We ran HSE06 on ordered Sc0.75Al0.25N (space group R-3m) (+1% biaxial strain in the (0001) plane) and found that its calculated direct band gap is 2.715 eV.

When Ta2O5 (tantalum oxide) (space group Pmmn) (-3% biaxial strain in the (001) plane, other dimensions held) is calculated with HSE06, the calculated direct band gap is 4.758 eV. Measurements on unstrained Ta2O5 (Amm2) find a band gap of 4.0 eV (powder, diffuse reflectance).

We ran GW (G0W0@r2SCAN) on In2GaAl3P6 (indium gallium aluminum phosphide) (space group C222) and found that its calculated direct band gap is 2.453 eV.

When Be2GeSiP4 (space group I-4) is calculated with HSE06, the calculated direct band gap is 1.927 eV.

We ran r²SCAN on ordered Mg0.5Zn0.5O (space group P-4m2) (-2% uniaxial strain along [001]) and found that its calculated direct band gap is 2.541 eV. Experimentally, Mg0.5Zn0.5O (alloy, P63mc) has a band gap of 4.5 eV (film).

We ran LDA on Ga2Al2As2PSb (space group P2) and found that its calculated direct band gap is 0.371 eV.

We ran DD-r2SCANH on MgCd4S2Se3 (space group R3m) and found that its calculated direct band gap is 2.229 eV.

When Pb2Ge3S2Se3 (space group R3m) (at 0.5 GPa) is calculated with mTASK, the calculated direct band gap is 0.458 eV.